BaO6SrTa2 (Amm2, no. 38), +1.6% uniaxial strain along [100] by PBE => lattice constant a 7.908 Å, lattice constant b 3.191 Å, lattice constant c 10.90 Å, density 8.247 g/cm³, mean distance to the nearest neighbour 2.193 Å, shortest distance from O to its first shell of neighbours 2.039 Å
Cr4CsO8 (I4/m, no. 87) by PBE+U => largest spin moment on one atom 2.590 μB
L12 Ir3Ta (Pm-3m, no. 221) by r2SCAN => volume 14.9 Å³/atom; vs experiment: volume 14.70 Å³/atom (diffraction)
BaFeSi (P21/c) by PBE => energy of formation -0.13 eV/atom
CaSb2Zn2 (P-3m1, no. 164) by PBEsol => volume 24.9 Å³/atom; vs experiment: volume 25.50 Å³/atom (diffraction)
FeCl2 (ferrous chloride) (C2/m, no. 12) by r²SCAN+rVV10 (remark: not the ground state) => volume 21.1 Å³/atom; vs experiment: FeCl2 (R-3m): volume 21.91 Å³/atom (diffraction)
Pd2CoNi (P3m1) by MACE-MPA-0 (machine-learned potential) (remark: without LO-TO splitting) => top optical phonon 264 cm-1
IrSiTi (Pnma, no. 62), +3.6% uniaxial strain along [010], other dimensions held by PBE => density of states within about 0.4 eV of the Fermi level 0.667 states/eV per atom
O6Pb2SnTi (P2_1/c, no. 14), +3% biaxial strain in the (001) plane by PBEsol => lattice constant a 8.285 Å, lattice constant b 5.801 Å, lattice constant c 5.477 Å, density 8.542 g/cm³, mean distance to the nearest neighbour 2.131 Å, shortest distance from Pb to its first shell of neighbours 2.587 Å
ZnSe (zinc selenide) by PBE+D3(BJ) => energy of formation -0.66 eV/atom; vs experiment: formation enthalpy -159.1 kJ/mol (298 K)
NbNi2Zr (Pm, no. 6), -3.6% uniaxial strain along [010] by PET-OMAD-S (machine-learned potential) => energy relative to the unstrained cell 5.800 meV/atom, uniaxial stress, positive in tension -3.469 GPa
smithsonite (zinc carbonate) (R-3c, no. 167), at 20 GPa by optB88-vdW => hole mass (harmonic mean over directions) 1.624 m_e
Na3As (sodium arsenide) (P6_3/mmc, no. 194) by LDA => bulk modulus 27 GPa; vs experiment: bulk modulus 24.5 GPa (α)
Ge2Sc2Te5 (P-3m1, no. 164), +1.6% biaxial strain in the (10-10) plane by HSE06 => calculated smallest direct gap 1.106 eV
MnNbO6Sr2 (I4/mmm, no. 139) by PBE+U => calculated gap between filled and empty bands at the mesh's k-points, which can be wider than the band gap (0 if under 0.1 eV) 0.32 eV
Al4Ga4NP7 (Cm, no. 8), +1.2% shear strain between [001] and [010] by HSE06@PBE => calculated smallest direct gap 0.904 eV
LiS3Ta (R3c, no. 161) by PET-MAD-S 1.6 (machine-learned potential) => volume 19.0 Å³/atom
NdAlSi (I41md), +1.5% biaxial strain in the (001) plane by PET-OMat-S (machine-learned potential) => energy relative to the unstrained cell 4.270 meV/atom, mean in-plane stress, positive in tension 2.051 GPa
Hf3O8Si (Amm2, no. 38) by PBEsol => energy of formation -3.24 eV/atom
marcasite-type iron diselenide (Pnnm, no. 58), +2.4% uniaxial strain along [010] by LDA (remark: doubtful: the k-points may have missed a band edge, or a crossing of bands) => calculated band gap 0.33 eV; vs experiment: unstrained FeSe2 (Pnnm): band gap 0.9 eV
Co2Fe2N (P4/mmm, no. 123), at 2.5 GPa by PBE => volume 10.4 Å³/atom
FeMn2Ni (P2/m, no. 10) by PBEsol (remark: doubtful) => mean distance from the Mn site to its 12 nearest neighbours 2.467 Å
AlF3 (Pm-3m) by PBE => mean electron mass 0.54 m_e
B1 yttrium arsenide by PBE => bulk modulus 77 GPa